Q: What does r2SCAN give for hexagonal LiO [P63/mmc, #194] (under +3% shear between [0001] and [11-20])?
A: The nearest-neighbor distance averaged over all atoms is 1.773 Å, the min. O–1NN distance is 1.528 Å and the longest O–neighbour distance in the first coordination sphere is 1.528 Å.

Q: What does HSE06 give for tetragonal YScIn2N4 (yttrium scandium indium nitride) [P4mm, #99] ((001) plane strained biaxially by -1%) (remark: without LO-TO splitting)?
A: The highest-frequency Γ mode without LO–TO splitting is 625 cm^-1.

Task: estimate the MACE-MPA-0 (machine-learned potential) result for cubic Co2GaGe (cobalt gallium germanide) [Fm-3m, #225] ((001) plane strained biaxially by +4.5%).
Answer: volume 12.4 A^3/atom

Q: What does MN15-L give for BaSnS2 [Pm]?
A: The effective mass of electrons is 0.34 m_0.

Q: What does DD-r²SCANH give for rhombohedral Sr2AlTaO6 (strontium aluminum tantalum oxide) [R-3, #148] (in the Ca2AlTaO6 lattice)?
A: The computed smallest direct gap is 6.489 eV.

Task: estimate the LDA result for orthorhombic SrLaAuS3 (strontium lanthanum gold sulfide) [Cmcm, #63] (in the SrYAuS3 lattice).
Answer: computed band gap 1.43 eV

Task: estimate the r²SCAN+D3(BJ) result for trigonal S2 Se4 Zr3 [P-3m1, #164] ((0001) plane strained biaxially by -1%) (remark: without LO-TO splitting).
Answer: highest-frequency Γ mode without LO–TO splitting 336 cm^-1

Task: estimate the SevenNet-l3i5 (machine-learned potential) result for AgBS2 [I-42d].
Answer: G_VRH 17.08 GPa, Young's modulus E in the Hill approximation 48.10 GPa, single-crystal elastic constant C11 132.3 GPa, single-crystal elastic constant C12 80.98 GPa, single-crystal elastic constant C13 69.94 GPa and single-crystal elastic constant C33 97.95 GPa

Task: estimate the r²SCAN+D3(BJ) result for triclinic Al1 Cl7 Se1 [P1, #1].
Answer: volume 26.9 A^3/atom
When Al1 Cl7 Se1 (P1) is measured, the volume is 28.02 Å³/atom (diffraction).

Q: What does HSE06 give for orthorhombic Ta-Ti-Au compound TaTi3Au2 [Amm2, #38]?
A: The lowest optical phonon frequency at Γ (imaginary shown as negative) is 49.87 cm^-1.

Q: What does r2SCAN give for tetragonal Mo-Ni compound MoNi4 [I4/m, #87]?
A: The cell parameter a is 5.670 Å, the lattice parameter c is 3.522 Å, the crystallographic density D_x is 9.698 g/cm3, the nearest-neighbor distance averaged over all atoms is 2.507 Å and the Mo–neighbour distance averaged over the 12 closest atoms is 2.524 Å.
Measurements on MoNi4 (I4/m) find a = 5.72, c = 3.564 Å.

Q: What does SevenNet-l3i5 (machine-learned potential) give for triclinic Ag4 As1 O12 P1 Ta2 [P1, #1]?
A: The polycrystalline transverse sound velocity is 1.814 km/s and the θ_D^el is 246.6 K.

Task: estimate the r²SCAN+D3(BJ) result for Sb6S3Se2Te4 [Cm] (at 4.5 GPa).
Answer: volume 26.2 A^3/atom

Q: What does PBEsol give for orthorhombic Ba-Ag-Au-Ga compound BaAgAuGa2 [Imm2, #44]?
A: The N(E) within ~0.2 eV of E_F is 0.391 states/eV per atom, the G_VRH is 19.99 GPa, the Young's modulus E in the Hill approximation is 54.47 GPa, the Drude plasma energy ħω_p averaged over directions is 4.410 eV, the ⟨ρλ⟩ (orientational average) is 18.13 10⁻¹⁶ Ω m² and the Voigt-Reuss-Hill Poisson ratio ν_VRH is 0.362.

Q: What does HSE06+BSE give for MgGeN2 [R-3m] (+3% biaxial strain in the (10-10) plane)?
A: The n at 589 nm including e–h interaction is 2.588.

Task: estimate the PBEsol+SOC result for MgPtCuSn [F-43m].
Answer: volume 16.2 A^3/atom

Task: estimate the r2SCAN result for trigonal MgCd4ZnSe6 (magnesium cadmium zinc selenide) [P3m1, #156].
Answer: effective mass of electrons 0.12 m_0

Q: What does rVV10 give for solid hydrogen peroxide (HO) [P41212, #92] (at p = 6 GPa)?
A: The volume is 6.6 A^3/atom.
In the lab, HO (P41212) at ambient pressure shows a volume of 8.24 Å³/atom (diffraction).

Task: estimate the r2SCAN result for tetragonal Br2 Cl2 Cs1 Ge1 Rb1 [I4mm, #107].
Answer: volume 36.2 A^3/atom

Task: estimate the vdW-DF-cx result for Zr3N2 [R-3m] (remark: doubtful: the average over energy may be far from the value at the Fermi level itself, and can even change the other way).
Answer: N(E) within ~0.2 eV of E_F 0.522 states/eV per atom

Task: estimate the PBEsol result for Hg2GeSiSb4 [I-4].
Answer: formation enthalpy 0.11 eV atom⁻¹

Task: estimate the rVV10 result for cyclohexaselenium (Se).
Answer: lowest optical phonon frequency at Γ (imaginary shown as negative) 79.86 cm^-1

Q: What does PBEsol give for triclinic ScIn2AuO6 (scandium indium gold oxide) [P-1, #2]?
A: The volume is 12.1 A^3/atom.

Task: estimate the r2SCAN result for rhombohedral Ge1 Pb4 Se2 Te3 [R3m, #160].
Answer: lowest optical phonon frequency at Γ (imaginary shown as negative) -41.98 cm^-1